Calculated properties

Q: What does r2SCAN+rVV10 give for In4As2S3 (Cc)?
A: The atomic volume is 28 A^3/atom.

Q: What does r2SCAN meta-GGA give for monoclinic Cu3RuO4 (C2/m)?
A: The atomic volume is 12 A^3/atom.

Q: What does r2SCAN meta-GGA give for the (101) surface of WSi (P4/nmm)?
A: The workfunction is 4.8 eV.

Task: estimate the r2SCAN meta-GGA result for KBC2O6 (C2).
Answer: atomic volume 12 A^3/atom

Q: What does r2SCAN meta-GGA give for the (331) surface of FePd6Ag (Fm-3m)?
A: The surface energy per unit area is 1.6 J/m2.

Q: What does r2SCAN meta-GGA give for cubic Ti2MnGe (F-43m)?
A: The ΔHf is -0.3 eV per atom.

Q: What does r2SCAN meta-GGA give for monoclinic Mg3SeS2 (Cc)?
A: The magnetic moment is 0.0 μB per atom.

Task: estimate the r2SCAN meta-GGA result for tetragonal Cr3Co7Ga6 (P-4m2).
Answer: spin-spiral stabilization energy relative to the most stable collinear configuration 0.0 meV per magnetic atom, turn angle per unit length of the magnetic spiral 0 ° per nm and canting angle from collinear alignment of the spin spiral's closest spins that rotate relative to each other 0.00 degrees

Task: estimate the r2SCAN meta-GGA result for hexagonal LiMnP (P-62m).
Answer: atomic volume 14 A^3/atom

In the lab, AlBO3 (R-3c) shows a bulk modulus of 207.2 GPa (synchrotron powder XRD in a diamond anvil cell at room temperature).
Task: estimate the r2SCAN meta-GGA result for monoclinic AlBO3 (C2/m).
Answer: K0 256 GPa

Q: What does r2SCAN meta-GGA give for orthorhombic ZrNiCu (Cmcm) (spin polarization neglected)?
A: The density is 8.01 g/cm3, the cohesive energy per atom is 5.04 eV per atom and the electronic density of states at the Fermi level N(EF) is 0.367 per eV per atom.

Q: What does r2SCAN meta-GGA give for rhombohedral NaAgF2 (R-3m)?
A: The magnetic moment is 0.0 μB per atom.

Q: What does r2SCAN meta-GGA give for tetragonal MnFe2B2 (P4/mbm)?
A: The ΔHf is -0.3 eV per atom.

Task: estimate the r2SCAN meta-GGA result for orthorhombic TaRu16Si15 (Pmmm).
Answer: density 9.13 g/cm3, E_hull (compound itself excluded from the hull) 25 meV per atom, cohesive energy per atom 6.21 eV per atom and electronic density of states at the Fermi level N(EF) 0.12 per eV per atom

Task: estimate the r2SCAN meta-GGA result for the (115) surface of V7Tc7Ni3Al4B14 (Amm2) (no spin).
Answer: surface energy per unit area 2.4 J/m2

Task: estimate the r2SCAN meta-GGA result for the (101) surface of MoFeSi (Pnma).
Answer: surface energy per unit area 2.7 J/m2